- In4PSb3 (R3m), -2.25% uniaxial strain along [0001]: r2SCAN meta-GGA mean transverse normal strain 0.558 %
- hexagonal ZnTe (P6422), biaxially strained by -3% in the (10-10) plane: MACE-MPA-0 (machine-learned potential) volume per atom 25.7 Å³/atom [observed: unstrained ZnTe (F-43m): volume = 28.22 Å³/atom (diffraction)]